DFT results

When the (001) surface of pyrite-type SnO2 [Pa-3] (5.1 Å film) is calculated with PBEsol, the ionization potential (IP) is 7.35 eV. Measurements on SnO2 (P42/mnm) find an ionisation energy of 7.9 eV.

When a (11-20)-oriented surface of rhombohedral AgInTe2 [R3m, #160] (4.4 Å film) is calculated with PBEsol, the computed Eg is 0.75 eV. In experiments on bulk AgInTe2 (chalcopyrite, I-42d), the band gap is 0.96 eV.

We ran HSE06@PBE on WMoS2Se2 [Pm] and found that its computed direct gap Eg,dir is 1.809 eV. Measurements on WMoS2Se2 (alloy, P63/mmc) find an optical gap of 1.74 eV (nanostructure, UV-Vis absorbance).

We ran PBEsol on zincblende AlP [F-43m, #216] and found that its vL (polycrystal) is 7.939 km s⁻¹, its transverse acoustic velocity vT in polycrystalline form is 4.416 km s⁻¹ and its θD from elastic constants is 535.2 K. Experiment gives AlP (F-43m) a Debye temperature of 687 K (300 K).

We ran LDA on the (110) surface of K2Se3 [Cmc21] (12.0 Å film) and found that its surface energy σ is 0.30 J/m2.

When a (11-20)-oriented surface of trigonal ordered Si0.5Ge0.25Sn0.25 [P3m1, #156] (4.1 Å film, hydrogen-capped) is calculated with PET-MAD-S 1.6 (machine-learned potential), the γ (relative to bulk and molecular H2) is 0.290 J/m2.

When a neutral Se-site vacancy (3-fold site) in a sheet of Bi2Se3 (35-atom cell) is calculated with PBE, the ionization potential (IP) is 5.31 eV.

We ran PBE+D4 on a (100)-oriented surface of monoclinic ordered Cs0.5Rb0.5GaS2 [C2, #5] (10.6 Å film) (remark: doubtful: it includes the strain energy of another functional's geometry) and found that its surface energy σ is 0.27 J/m2.

When neutral Li in an interstitial position in trigonal PbSiC2 [P3m1, #156] (36-atom cell, from the pure elements) is calculated with MACE-MPA-0 (machine-learned potential), the defect formation enthalpy ΔHf is 0.11 eV.

When KTiS2 [R-3m] is calculated with PBEsol, the DOS within ~0.2 eV of EF is 0.484 states/eV per atom, the average electron speed at the Fermi level is 2.038 10⁵ m/s, the spin polarization near the Fermi level is 50.02 % and the largest local magnetic moment (spin contribution) is 0.768 Bohr magnetons.

We ran PET-OMat-S (machine-learned potential) on a (001)-oriented surface of orthorhombic CoWP [Pnma, #62] (13.4 Å film) and found that its surface energy σ is 2.32 J/m2.

We ran HSE06+D3(BJ) on a (101)-oriented surface of tetragonal Bi2O2S [I4/mmm, #139] (10.9 Å film) and found that its computed Eg is 2.45 eV.

When a sheet of BN [P-6m2] (3 layers) is calculated with HSE06, the computed Eg is 5.72 eV. Experimentally, BN (P-6m2) has an optical gap of 5.83 eV (film, 1 layer, UV-vis absorption).

When hexagonal ordered Ta0.75Nb0.25Se2 [P-6m2, #187] is calculated with PBE+D3(BJ), the lattice constant a is 3.425 Å and the c-axis length is 24.47 Å.

When neutral antisite Al on the Ga sublattice in orthorhombic Ga2AlAs3 [Imm2, #44] (30-atom cell) is calculated with PBEsol, the average outward relaxation of the first-neighbor shell around the defect is -0.005 Å and the maximum displacement of a host atom from its unrelaxed position is 0.006 Å.

We ran PBEsol on Ge substituting for Al (next to 3 As and 1 P) in Al2PAs [R3m] (under +0.5% of biaxial strain in the (0001) plane ({111} on the underlying cubic axes), 1 in 14) and found that its energy of substitution is 1.72 eV.

We ran LAK on a (11-20)-oriented surface of rhombohedral ordered CdS0.4Se0.2Te0.4 [R3m, #160] (6.5 Å film) and found that its ionization potential (IP) is 5.77 eV.

We ran PBEsol on a (11-20)-oriented surface of rhombohedral VTaC2 [R-3m, #166] (6.2 Å film) and found that its WF is 4.33 eV.

When a (11-20)-oriented surface of rhombohedral ordered PbSe0.8Te0.2 [R-3m, #166] (4.4 Å film) is calculated with PET-OMat-S (machine-learned potential), the surface energy σ is 0.17 J/m2.

When an ultrathin sheet of orthorhombic MgSn2O3 [Cmc21, #36] (1 layer) is calculated with PBE+D3(BJ), the computed direct gap Eg,dir is 1.768 eV.

When a (11-20)-oriented surface of trigonal In2AlP3 [P3m1, #156] (6.2 Å film) is calculated with PBEsol+D3, the electron affinity is 4.68 eV.

We ran r2SCAN on rocksalt KF and found that its computed Eg is 6.96 eV. As measured, KF (Fm-3m) has a band gap of 11.0 eV.

When orthorhombic SnSe [Pnma, #62] is calculated with GLLB-SC, the computed Eg is 1.13 eV. Experiment gives it a band gap of 0.9 eV (approximate).

When an ultrathin sheet of orthorhombic Sn2SbS2I3 [Cmc21, #36] (2 layers) is calculated with rev-vdW-DF2, the nearest-neighbor distance averaged over all atoms is 2.766 Å, the out-of-plane distance between the outermost atoms is 14.08 Å and the mean spacing of neighbouring layers is 7.332 Å.